Compound	Symmetry	Case	Method	Remark	Result	observed
ZrSnO₄	P2/c	-	HSE06	-	computed smallest direct gap 5.42 eV	-
rock-salt LaSb	Fm-3m	-	PBE	-	V/N 35.1 Å^3/atom	volume 34.35 Å³/atom (diffraction)
Sr₂AgO₂At	R-3m	-	r2SCAN	-	bulk modulus 47 GPa	-
HF with trifluoroacetic acid, 240 °C, 3000 Pa	-	-	B3LYP-D3(BJ)	the pressure is the additive's, beside 1,000 Pa of HF	E_saddle (helper, nitride) -0.46 eV; oxide TS energy (with additive) 0.26 eV	-
Ba2ZnSb2	Ibam	-	r2SCAN	-	V/N 36.2 Å^3/atom	volume 35.37 Å³/atom (200 K, diffraction)
HfO2: monoclinic HfO2 with 1 Si added, and 1 Hf and 2 O removed, in charge state +2, structure 7647ab	-	-	our DFT code (PBEsol)	-	energy change from the start -0.85 eV	-
Ba₂LaRh₃Si₃	Pmmn	-	r2SCAN+rVV10	-	crystallographic density Dx 5.75 g/cc; decomposition energy (negative if stable) 43 meV atom⁻¹; cohesion energy 5.38 eV per atom; DOS at EF 0.49 per eV per atom	-
Tl₂C₂O₄	P2₁/c	-	r2SCAN+rVV10	-	ΔHf -1.15 eV per atom	-
GaAs with 10^18.35 beryllium dopant atoms per cubic centimetre, synthesized at 1000 °C with the anion share set to 0.25	-	-	VASP (PBEsol with hybrid band edges)	-	log₁₀ of the hole density in cm⁻³ 18.35; base-10 logarithm of the compensating charge per cubic centimeter 14.52; chemical-potential supersaturation -0.845 eV	-
⅓ Br + ⅓ CN + ⅓ I on Si(111) at −2% strain	-	-	our DFT code (LDA)	-	energy change upon grafting -0.514 eV per site; E_vac − E_CBM 5.88 eV	-
Hf₂Br₇	P-1	NM calculation	vdW-DF-cx	-	ΔHf -1.34 eV per atom	-
Tl3SbO3	P21/c	-	DD-r2SCANH with spin-orbit coupling	-	computed energy band gap 2.66 eV	-
Ru(0001) at 200 °C and 100 Pa	-	-	RPBE	-	energy change of the most favourable swap with the second atomic layer 0.00 eV; energy barrier for the OH + H reaction 1.08 eV	-
HfSnO₄	Cmmm	-	r2SCAN	-	crystallographic density Dx 8.09 g/cc; decomposition energy (negative if stable) 26 meV atom⁻¹; cohesion energy 6.31 eV per atom	-
proustite (Ag₃AsS₃)	-	-	r2SCAN+rVV10	-	V/N 20.9 Å^3/atom	volume 20.85 Å³/atom (63 K, diffraction)
LaMn2Si2	I4/mmm	-	r2SCAN	-	crystallographic density Dx 5.48 g/cc; decomposition energy (negative if stable) -80 meV atom⁻¹; cohesion energy 4.58 eV per atom; DOS at EF 0.58 per eV per atom	-
type-A NiSi₂ on silicon with platinum first at the interface and a substrate doping of 3 × 10²⁰ cm⁻³	-	-	PBEsol	-	W_sep 2.23 J/m2	-
K₂GeF₆	P6₃mc	-	r2SCAN	-	computed smallest direct gap 7.33 eV	-
diamond (C) crystal grown at a temperature of 1500 °C with 10^20.7 boron atoms per cubic centimeter	-	-	VASP (PBEsol)	-	log₁₀ of the hole density in cm⁻³ 20.70; log10 of the solubility limit in cm⁻³ 20.08; chemical-potential supersaturation 0.495 eV	-
YZr₂Mo₆	P-3m1	-	PBE	-	magnetic moment 0.00 μB per atom	-
SiC: 4H-SiC with 1 Al and 3 C added, and 3 Si removed, structure d80f8a	-	-	our DFT code (PBEsol)	-	energy change from the start -1.25 eV	-
LuYPt₂	Fm-3m	NM calculation	r2SCAN	-	ΔHf -1.30 eV per atom	-
Zr₂ReTc (331)	Fm-3m	-	r2SCAN+rVV10	-	vacuum work function 4.11 eV	-
MoPt2-type VPt₂ (112)	Immm	-	PBE	-	vacuum work function 4.68 eV	-